We ran GGA-PBEsol on B2 RuTi (Pm-3m) and found that its volume is 14 Å³ per atom. Measurements on it find a volume of 14.47 Å³/atom (diffraction).
We ran PET-OMAD-S (machine-learned potential) on L12 TaRh3 (Pm-3m) and found that its volume is 14 Å³ per atom. In the lab, it shows a volume of 14.38 Å³/atom (diffraction).
We ran GGA-PBEsol on alpha-germanium(II) telluride (R3m) and found that its lattice constant a is 4.160 Å, its lattice constant c is 10.49 Å, its density is 6.345 g/cm³ and its mean distance to the nearest neighbour is 2.826 Å. In experiments on it, a = 4.17, c = 10.66 Å (rhombohedral) and the density is 6.19 g/cm³ (298 K).
When AgSn3 (P-3m1) (using the AgIn3 cell parameters) is calculated with GGA-PBEsol (remark: doubtful), the mean Fermi velocity is 9.223 10⁵ m/s.
When ordered Cs0.25K0.75I (Pm-3m) is calculated with GGA-PBEsol, the electron effective mass is 0.34 electron masses.
We ran PET-OMAD-S (machine-learned potential) on rock-salt calcium monoselenide and found that its volume is 25 Å³ per atom.
We ran LDA on matlockite-type SrFCl (P4/nmm) and found that its volume is 18 Å³ per atom. In experiments on it, the volume is 19.74 Å³/atom (diffraction).
We ran GGA-PBEsol on ordered Sc0.5In0.5N (R3m) and found that its static dielectric constant is 13.
We ran GGA-PBE on IrCuIn2 (P4/mmm) and found that its calculated band gap is 0.0 eV.
We ran GGA-PBEsol on rock-salt NaBr (Fm-3m) (+1% biaxial strain in the (111) plane) and found that its calculated smallest direct gap is 3.995 eV. Experimentally, unstrained NaBr (Fm-3m) has a band gap of 7.1 eV.
We ran SCAN on B3 beryllium selenide (+2.4% strain along the [110] axis, no transverse cell relaxation) and found that its energy relative to the unstrained cell is 4.681 meV/atom and its uniaxial stress, positive in tension is 3.672 GPa.
We ran LDA on MgZn2O3 (I4/mmm) (-1.5% uniaxial strain along [001]) and found that its electron effective mass is 0.25 electron masses.
When wurtzite cadmium(II) selenide (P63mc) is calculated with PBE+D3(BJ), the volume is 28 Å³ per atom. In the lab, CdSe (P63mc) shows a volume of 28.05 Å³/atom (diffraction).
When CuIr (P-6m2) is calculated with GGA-PBEsol, the bulk modulus is 267 GPa.
When RuIr (P-3m1) is calculated with r²SCAN (remark: doubtful: it includes the strain energy of another functional's geometry), the formation energy is 0.0 eV per atom.